Benchmark for KSnAs (P63mc)

Lattice constant a
- calculated, GGA-PBEsol: 4.105 Å
- calculated, r²SCAN: 4.139 Å
- experiment: 4.1 Å (298 K, powder XRD)
- experiment: 4.103 Å (diffraction)

Lattice constant c
- calculated, r²SCAN: 12.81 Å
- calculated, GGA-PBEsol: 12.73 Å
- experiment: 12.824 Å (298 K, powder XRD)
- experiment: 12.845 Å (diffraction)
- experiment: 12.816 Å (diffraction)

Volume
- calculated, r²SCAN: 31.67 Å³/atom
- calculated, vdW-DF3-opt2: 31.3 Å³/atom
- calculated, r2SCAN+rVV10: 31 Å³/atom
- calculated, PET-OMAD-S+D3(BJ) (machine-learned potential): 28.97 Å³/atom
- calculated, MS2: 31.31 Å³/atom
- calculated, PET-MAD-S 1.6 (machine-learned potential): 31.44 Å³/atom
- calculated, GGA-PBE: 32.68 Å³/atom
- calculated, GGA-PBEsol: 30.96 Å³/atom
- calculated, HSEsol: 30.66 Å³/atom
- calculated, PET-OMAD-S (machine-learned potential): 30.77 Å³/atom
- calculated, AM05: 31.82 Å³/atom
- calculated, DFT-LDA: 29.4 Å³/atom
- calculated, optB86b-vdW: 31.32 Å³/atom
- calculated, rev-vdW-DF2: 32.42 Å³/atom
- experiment: 31.13 Å³/atom (diffraction)
- experiment: 31.21 Å³/atom (diffraction)